With DFT-LDA, we obtain for NbWSe5 (space group P2_1/m, #11) a density of states within about 0.4 eV of the Fermi level of 0.232 states/eV per atom. Calculations on C49 HfGe2 (+1% [001] uniaxial strain) with r2SCAN meta-GGA yield a lattice constant a of 3.770 Å, a lattice constant b of 14.97 Å, a lattice constant c of 3.781 Å, a density of 10.07 g/cm³, a mean distance to the nearest neighbour of 2.675 Å and a shortest distance from Hf to its first shell of neighbours of 2.761 Å. Experiment gives HfGe2 (Cmcm) a = 3.815, b = 15.004, c = 3.78 Å (diffraction, on the paper's own axes). Calculations on SrCr2O5 (space group P2_1/m, #11) (at the lattice parameters of SrV2O5) with TASK yield a density of states within about 0.4 eV of the Fermi level of 0.317 states/eV per atom, a spin polarisation near the Fermi level of 40.50 % and a largest spin moment on one atom of 2.343 μB. Calculations on Mn6ZnGe (space group P-6m2, #187) with DFT (PBEsol) yield a lattice constant a of 5.045 Å, a lattice constant c of 4.073 Å, a density of 8.651 g/cm³ and a mean distance to the nearest neighbour of 2.454 Å. With SCAN+rVV10, we obtain for LuMn2Sn2 (space group I4/mmm, #139) (remark: not the ground state) a magnetic moment of 0.00 μB/atom. Calculations on WO3 (space group P-42_1m, #113) (biaxially strained by +0.5% in the (110) plane) with HSE06 hybrid DFT yield a strain normal to the (110) plane of -0.435 %. With HSE06 hybrid DFT, we obtain for Pd2Ge3 (space group P63/mmc) a theoretical band gap of 0.00 eV. With r2SCAN meta-GGA, we obtain for UCu2P2 (space group P-3m1, #164) (biaxially strained by +2.25% in the (10-10) plane) a magnetic moment of 0.40 μB/atom. Calculations on MgZrTe2 (space group P6_3/mmc, #194) with HSE06 hybrid DFT yield a theoretical smallest direct gap of 0.642 eV and a hole mass (harmonic mean over directions) of 0.674 m_e. With r2SCAN meta-GGA, we obtain for Sr3Hg2Sn2 (space group Immm, #71) a density of states within about 0.2 eV of the Fermi level of 0.411 states/eV per atom. With r2SCAN+rVV10, we obtain for Cs2Sc2Bi2S (space group I4/mmm, #139) a density of states within about 0.2 eV of the Fermi level of 0.262 states/eV per atom. With DFT (PBEsol), we obtain for ordered Ge0.75Si0.25 (space group P2_1/m, #11) (biaxially strained by -1% in the (001) plane) an energy relative to the unstrained cell of 2.393 meV/atom and a mean in-plane stress, positive in tension of -1.782 GPa.